Simulation summary

At the PBE level, yttrium gallium nitride (Y₃GaN₄) (P3m1) (external pressure of 4 GPa) shows a mean atomic volume of 15.9 Å³/atom.

According to MACE-MPA-0 (machine-learned potential), AlBN₂ (P3m1) (external pressure of 20 GPa) has a mean atomic volume of 7.7 Å³/atom.

At the r2SCAN level, strontium manganese bismuth oxide (SrMn₂BiO₆) (I4mm) (under uniaxial strain of -2.4% in the [100] direction) shows a mean atomic volume of 11.5 Å³/atom.

At the rigid-ion Morse (force field) level, orthorhombic TiBaO₃ (remark: doubtful) shows a mean atomic volume of 12.8 Å³/atom. In experiments on TiBaO3 (Amm2), the volume is 12.85 Å³/atom (diffraction).